Task: estimate the DFT (PBEsol) result for V2GeN [P63/mmc].
Answer: density of states within about 0.2 eV of the Fermi energy 0.863 states/eV per atom, G_Hill 95.41 GPa, E_VRH 248.4 GPa, elastic constant C11 303.8 GPa, elastic constant C12 157.4 GPa and elastic constant C13 159.1 GPa

In the lab, unstrained ZnS (10-layer polytype, P63mc) shows a volume of 19.76 Å³/atom (diffraction).
Task: estimate the DFT-LDA result for 10H-ZnS (under biaxial strain of -1.5% in the (11-20) plane).
Answer: volume 18.4 Å^3/atom

Q: What does DFT (PBEsol) give for intermetallic Ba2Au3Pb [Pmm2] (constrained to the Ba2Au3Ge lattice)?
A: The lowest zone-center optical phonon frequency (negative if imaginary) is 26.62 cm-1.

Q: What does PET-MAD-S 1.6 (machine-learned potential) give for cubic Mg2Si?
A: The lowest zone-center optical phonon frequency (negative if imaginary) is 270.4 cm-1.

Task: estimate the LAK result for In5PAs3Sb [Imm2] (remark: doubtful: it includes the strain energy of another functional's geometry).
Answer: formation energy per atom -0.39 eV atom⁻¹

Task: estimate the HSE06 hybrid DFT result for the lithium niobium oxide LiNbO2 [P63/mmc] (under biaxial strain of +2.4% in the (11-20) plane).
Answer: calculated minimum direct energy gap 2.182 eV

Q: What does HSE12s+SOC give for InAuSb2 [Pmm2] (remark: doubtful: the cells may differ in a second way, such as a distortion that only some of them made, so their differences needn't come from the stated change; without LO-TO splitting)?
A: The highest-frequency Γ mode without LO–TO splitting is 141 cm-1.

Q: What does DFT (PBEsol) give for the calcium copper silicide CaCu3Si [I4mm]?
A: The bulk modulus B is 94 GPa.